formula; space group; system; method; remark; result; experiment
hcp Re; P63/mmc; +1.6% uniaxial strain along [1-100]; GGA-PBE; doubtful; mean Fermi velocity 4.725 10⁵ m/s; -
LuIn3; Pm-3m; -3.6% biaxial strain in the (001) plane; r²SCAN; doubtful; mean Fermi velocity 6.986 10⁵ m/s; -
Ga3Al; P4/mmm; -; SCAN; doubtful; mean Fermi velocity 13.07 10⁵ m/s; -
Co2FeSi; Fm-3m; -; RPBE; -; "mean Fermi velocity 3.193 10⁵ m/s; largest spin moment on one atom 2.795 μB"; ordered moment = 2.6 μB (L2_1 full Heusler, for Fe, 300 K, XMCD at L2)
CoFe; R-3m; -; GGA-PBEsol; -; "mean Fermi velocity 2.712 10⁵ m/s; largest spin moment on one atom 2.358 μB"; CoFe (Pm-3m): ordered moment = 2.9 μB (for Fe)
Nb2CuAl; Pmmm; (001) plane strained biaxially by -0.5%; LAK; doubtful; mean Fermi velocity 3.891 10⁵ m/s; -
MoZn3; Pm-3m; at the lattice parameters of TiZn3; r²SCAN; doubtful; mean Fermi velocity 4.878 10⁵ m/s; -
hcp Mg; -; -; r²SCAN+D3(BJ); doubtful; mean Fermi velocity 9.176 10⁵ m/s; -
LiCuIn2; F-43m; -; GGA-PBEsol; doubtful; mean Fermi velocity 11.12 10⁵ m/s; -
MgPb; Pmma; -1.5% biaxial strain in the (001) plane; r²SCAN; -; "mean Fermi velocity 12.07 10⁵ m/s; energy relative to the unstrained cell 3.091 meV/atom; mean in-plane stress, positive in tension -1.245 GPa"; -
FeCoNi; Imm2; +3% uniaxial strain along [010]; LDA; -; "mean Fermi velocity 2.202 10⁵ m/s; largest spin moment on one atom 2.124 μB; energy relative to the unstrained cell 3.230 meV/atom; uniaxial stress, positive in tension 4.586 GPa"; -
ordered Al0.75In0.25; Pm-3m; (111) plane strained biaxially by +1.5%; GGA-PBE; doubtful; "mean Fermi velocity 11.73 10⁵ m/s; energy relative to the unstrained cell 1.652 meV/atom"; -
hcp Ni; -; uniaxially strained by +1.6% along [1-100]; LDA; doubtful; mean Fermi velocity 1.959 10⁵ m/s; -
MnCoAlSi; F-43m; -; optB88-vdW; -; "mean Fermi velocity 3.287 10⁵ m/s; shear modulus (Hill average) 110.3 GPa; Young's modulus (Hill average) 280.6 GPa; elastic constant C11 343.5 GPa; elastic constant C12 136.0 GPa; elastic constant C44 114.9 GPa"; -
LaIn3; Pm-3m; -; RPBE; doubtful; mean Fermi velocity 5.948 10⁵ m/s; -
Pb2SbCl; P4/mmm; -; GGA-PBE; doubtful; mean Fermi velocity 6.295 10⁵ m/s; -